Task: estimate the SCAN+rVV10 result for KFeO6Br in P312 (at a pressure of 5 GPa).
Answer: net moment 0.22 μB per atom

Q: What does BEEF-vdW give for Sr2Fe2OSe2F2 in I4/mmm (in the ferromagnetic phase)?
A: The net moment is 0.87 μB per atom.

Task: estimate the DFT-PBEsol result for Sr2Cr2O5 in Pmmm (AFM, alternating (001) planes) (remark: doubtful).
Answer: net moment 0.06 μB per atom

Q: What does DFT (r2SCAN) give for Mg2VO3 in Immm (uniaxial [010] strain of -1%)?
A: The net moment is 0.00 μB per atom.

Q: What does DFT-PBEsol give for Mn2CoGe in P4/mmm (-3% biaxial strain in the (001) plane)?
A: The net moment is 1.17 μB per atom.
Measurements on unstrained Mn2CoGe (F-43m) find a saturation moment per atom of 0.7475 μB (polycrystal, 5 K, SQUID).

Task: estimate the DFT (LDA) result for Ti2CoPt2CuAl2 in P-4m2 (remark: not the ground state).
Answer: net moment 0.18 μB per atom

Q: What does AM05 give for TiMnCo4 in F-43m (+3% biaxial strain in the (001) plane, other dimensions held)?
A: The net moment is 1.35 μB per atom.

Task: estimate the DFT (r2SCAN) result for MnCo4Al2Cd in Pmmm.
Answer: net moment 0.79 μB per atom

Q: What does LAK give for TiIn2AlO6 in R3?
A: The net moment is 0.09 μB per atom.

Task: estimate the OFR2 result for AlB2-type CrB2.
Answer: net moment 0.57 μB per atom

Task: estimate the DFT-PBEsol result for MnFe3 in R-3m (uniaxial [0001] strain of -1.2%).
Answer: net moment 1.75 μB per atom

Task: estimate the DFT-PBEsol result for LaIrSbO6 in P312 (cell parameters taken from LaTaSbO6).
Answer: net moment 0.11 μB per atom

Task: estimate the r²SCAN+SOC result for Fe2PtPdNi2 in P4/mmm.
Answer: net moment 1.37 μB per atom

Q: What does revTPSS give for VRhAu in I4mm (on the lattice of NbRhAu)?
A: The net moment is 0.18 μB per atom.

Task: estimate the AM05 result for BaCoO2H in P4/mmm.
Answer: net moment 0.41 μB per atom

Task: estimate the SOGGA11 result for Cs2NaTiCl6 in Fm-3m (at a pressure of 1.5 GPa).
Answer: net moment 0.10 μB per atom